First-principles data

TbV4Al8 in I4/mmm; DFT (PBE); unit-cell parameter a: 9.103 Å; lattice constant c: 5.227 Å
stannite-type Cu2ZnGeSe4; DFT (PBEsol); ρ_calc: 5.620 g/cc; nearest-neighbor distance averaged over all atoms: 2.389 Å; unit-cell parameter a: 5.562 Å; lattice constant c: 11.10 Å; ⟨d_NN⟩ (Se site, 4-fold coordination): 2.407 Å [observed: density = 5.52 g/cm³ (stannite, X-ray), a = 5.62, c = 11.06 Å (stannite)]
monoclinic ordered Mg0.5Zn0.5SiO3 in C2/c; rSCAN; electron effective mass m*: 0.46 m_e
monoclinic Al1 Mn1 O6 Sr3 in C2/c; DFT (r2SCAN); magnetic moment: 0.36 μB/atom
rhombohedral WS2, uniaxial [0001] strain of +2%, laterally clamped; PBE+D3(BJ); nearest-neighbor distance averaged over all atoms: 2.409 Å; smallest first-neighbour distance of sulfur: 2.409 Å; d_max from S to its first coordination shell: 2.409 Å
monoclinic ordered Ga0.75Al0.25N in Pm, under biaxial strain of -0.75% in the (001) plane; GW (G0W0 from PBE); calculated energy gap: 3.75 eV [observed: Ga0.75Al0.25N (alloy, P63mc): band gap = 3.95 eV (film, 106 nm, 300 K, spectroscopic ellipsometry)]
rhombohedral Ge2 Pd2 Sc1 Ta1 in R3m; DFT (PBE); E_form: -0.57 eV atom⁻¹
LiLu4AlSe8 in F-43m, -1.2% biaxial strain in the (110) plane; DFT (PBE); harmonic mean of the directional hole effective masses: 0.373 m_e
rhombohedral ordered Ba0.5Ca0.5F2 in R-3m; r²SCAN0; calculated smallest direct gap: 9.880 eV
Ga3Li in Pm-3m, -2.4% biaxial strain in the (111) plane; DFT (PBE); unit-cell parameter a: 4.048 Å; ρ_calc: 5.416 g/cc; nearest-neighbor distance averaged over all atoms: 2.817 Å; smallest first-neighbour distance of lithium: 2.817 Å; d_max from Li to its first coordination shell: 2.907 Å; strain perpendicular to the (111) plane: 2.242 %
ScInO3 in Pm-3m; revPBE; volume per atom: 13.7 Å³ per atom
cubic Ga8 Gd6 Rh7 Sn8 in Fm-3m; PBE+U; unit-cell parameter a: 13.24 Å
CsYF4 in R-3m; DFT (PBE) (remark: doubtful); harmonic mean of the directional hole effective masses: 4.145 m_e
monoclinic ordered ZnSe0.25S0.25Te0.5 in P2/m; DFT (PBEsol); calculated energy gap: 0.00 eV
B1 CsI; DFT (r2SCAN); volume per atom: 59.1 Å³ per atom [observed: CsI (Pm-3m): volume = 47.62 Å³/atom (diffraction)]
PbCaZrSnO6 in F-43m; SevenNet-0 (machine-learned potential) (remark: without LO-TO splitting); highest optical phonon frequency at Γ: 805 cm-1
rhombohedral C3 Si2 in R3m, under biaxial strain of +1% in the (0001) plane; PET-OMAD-S (machine-learned potential); volume per atom: 9.8 Å³ per atom
rutile TiO2 in P42/mnm; GW (G0W0 from PBEsol); calculated energy gap: 3.20 eV [observed: band gap = 3.1 eV (rutile, bulk)]
rhombohedral Al5 B1 N6 in R32; PET-OMAD-S+D3(BJ) (machine-learned potential); E_form: -1.32 eV atom⁻¹
rhombohedral C1 Cl12 Ga7 in R-3, at 8 gigapascals; DFT-LDA; D(E) averaged from about 0.4 eV below to about 0.4 eV above E_F: 0.172 states/eV per atom
tetragonal ordered MgSn0.5Si0.5N2 in I-4; vdW-DF-C09; harmonic mean of the directional hole effective masses: 1.062 m_e
trigonal As2 Ca1 Mg2 in P-3m1, biaxially strained by +1.6% in the (0001) plane, cell otherwise fixed; DFT (PBEsol) (remark: without LO-TO splitting); highest optical phonon frequency at Γ: 267 cm-1
monoclinic Ge1 Hf1 Si3 Ta1 in Cm; DFT-LDA (remark: doubtful: it includes the strain energy of another functional's geometry); E_form: -0.44 eV atom⁻¹
trigonal ordered ZnS0.625Se0.375 in P3m1, under biaxial strain of -1% in the (0001) plane; Stillinger-Weber (force field); E_strain: 1.738 meV atom⁻¹; mean in-plane stress (negative in compression): -1.354 GPa